DFT results

Q: What does r2SCAN+U give for KFe3TiO7 (P312, #149)?
A: The largest atomic moment is 3.94 μB, the magnetisation is 0.00 T and the lead of parallel spins over the best other order is -248 meV per magnetic atom.

Task: estimate the r2SCAN result for HfMnIr2 (P4/mmm, #123).
Answer: largest atomic moment 3.88 μB, magnetisation 0.00 T, size of the spin polarisation at Fermi level 0.0 % and lead of parallel spins over the best other order -111 meV per magnetic atom

Task: estimate the PBE result for EuFe2P2 (I4/mmm, #139).
Answer: largest atomic moment 6.66 μB, magnetisation 1.03 T, size of the spin polarisation at Fermi level 36 % and lead of parallel spins over the best other order 10 meV per magnetic atom
In experiments on it, the net moment is 1.34 μB/atom (roughly, at 2 K, by magnetisation, on a polycrystal).

Q: What does r2SCAN give for Sm6MoTe2 (P-62m, #189) (remark: 4f moments left out)?
A: The largest atomic moment is 0.22 μB, the magnetisation is 0.08 T, the size of the spin polarisation at Fermi level is 41 % and the lead of parallel spins over the best other order is -8 meV per magnetic atom.

Q: What does r2SCAN give for LiNd (Pm-3m, #221) (remark: 4f moments left out; the magnetic order is undecided)?
A: The largest atomic moment is 0.21 μB, the magnetisation is 0.10 T, the size of the spin polarisation at Fermi level is 5 % and the lead of parallel spins over the best other order is 11.7 meV per magnetic atom.

Task: estimate the r2SCAN+rVV10 result for MnI2·2H2O (Pmmm, #47).
Answer: largest atomic moment 3.94 μB, magnetisation 0.00 T and lead of parallel spins over the best other order -55 meV per magnetic atom

Q: What does r2SCAN give for KFeS2 (C2/c)?
A: The largest atomic moment is 3.24 μB, the magnetisation is 0.00 T and the lead of parallel spins over the best other order is -563 meV per magnetic atom.
In the lab, KFeS2 (C2/c) shows an ordered moment of 2.43 μB (powder, for Fe, neutron diffraction).

Q: What does PBE give for Cs2MnI4 (P21/m)?
A: The largest atomic moment is 4.27 μB, the magnetisation is 0.00 T and the lead of parallel spins over the best other order is -1 meV per magnetic atom.